DFT results

We ran DFT (PBE) on GdSc2InO6 (P-3m1) and found that its largest single-site spin moment (m_max) is 6.724 μB. We ran DFT (PBEsol) on the ZB indium phosphide (110) surface (6.2 Å thick layer) and found that its surface energy per unit area is 0.73 J m⁻². In experiments on it, the surface energy is 0.86 J/m² (single crystal, (110) face, indentation bend fracture). We ran rev-vdW-DF2 on a sheet of magnesium chloride (Pmma) (3 ML) and found that its ionization energy is 7.72 eV. We ran DFT (PBEsol) on TiNbSi4 (Amm2) and found that its a is 3.575 Å, its lattice parameter b is 3.524 Å, its lattice parameter c is 13.58 Å, its ρ_calc is 4.912 g/cc, its ⟨dNN⟩ is 2.501 Å and its shortest interatomic distance is 2.408 Å. We ran DFT-LDA on the PbSnSSe (11-20) surface (R3m) (6.3 Å thick layer) and found that its ionization energy is 4.57 eV. When a S dopant on a P site (next to 2 Al and 2 Ga) in ordered Ga0.375Al0.625P (P3m1) (1 in every 16 substituted) is calculated with DFT-LDA (remark: doubtful: it includes the strain energy of another functional's geometry), the substitution energy is 0.02 eV. When the MnZn (110) surface (Pm-3m) (4.2 Å thick layer) is calculated with DFT (PBE), the DOS near EF (about ±0.2 eV) is 1.341 states/eV per atom, the spin polarisation near the Fermi level is -65.15 % and the largest single-site spin moment (m_max) is 3.177 μB. We ran DFT (PBEsol) on the R-manganese dioxide (001) surface (6.9 Å thick layer) (remark: not the ground state) and found that its theoretical Eg is 0.36 eV. Experiment gives bulk MnO2 (P42/mnm) a band gap of 0.26 eV (powder). We ran MACE-MPA-0 (machine-learned potential) on a neutral As interstitial in Al7As4Sb3 (R3m) (42 atoms per supercell, pure elements as reference) and found that its formation energy E_f is 2.27 eV. We ran PBEsol+D3(BJ) on a Zn dopant on a Ga site in a sheet of gallium selenide (1 in every 18 substituted) (remark: doubtful: it includes the strain energy of another functional's geometry) and found that its substitution energy is 1.29 eV. When the (10-10) surface of NiZnSn2 (P-3m1) (7.2 Å film) is calculated with DFT (PBEsol), the ⟨dNN⟩ is 2.522 Å, the distance between the top and bottom atomic planes of the slab is 5.650 Å and the shortest interatomic distance is 2.492 Å. We ran PBE+D3(BJ) on the alpha-PbO2-type germania (100) surface (6.5 Å thick layer) and found that its ionization energy is 8.26 eV.